Calculated properties

According to HSE, InGa5P3As3 in P3m1 (using the InGa5P3Sb3 cell parameters) has a calculated smallest direct gap of 0.340 eV.
At the LDA level, P2Se in P21/m (under biaxial strain of -1.5% in the (001) plane) shows an energy relative to the unstrained cell of 4.566 meV/atom and a mean in-plane stress, positive in tension of -2.392 GPa.
At the r2SCAN+SOC level, Ca2Cu2PAs in P-6m2 (+1.6% uniaxial strain along [1-100]) shows a volume of 19.2 Å³/atom.
According to HSE03, Mn2PtGe in P4/mmm (remark: without LO-TO splitting) has a highest zone-center phonon of 233 cm-1.
According to HSE, GeSi7 in Pmm2 has a calculated smallest direct gap of 1.270 eV.
According to SevenNet-l3i5 (machine-learned potential), LiAgO2 in C2/c has a volume of 12.8 Å³/atom.
At the WC level, La2Cu2GeSn in P-6m2 shows a density of states within about 0.2 eV of the Fermi level of 0.495 states/eV per atom.
Experimentally, PbHfO3 (perovskite, Pbam) has a band gap of 3.4 eV (optical measurement). According to LDA+U, PbHfO3 in Ima2 has a calculated band gap of 1.86 eV.
According to LAK, Sr2CdI6 in P-31m (under 4.5 GPa) has a calculated band gap of 2.68 eV.
At the HSE06+D3(BJ) level, Sn3PtS4Se2Te2 in P1 shows an electron effective mass of 0.38 m_e.
At the HSE level, SrPbP in P4/nmm shows a volume of 30.1 Å³/atom.
According to r²SCAN, BeAg2GeS4 in I-4 (remark: doubtful) has a hole mass (harmonic mean over directions) of 0.693 m_e.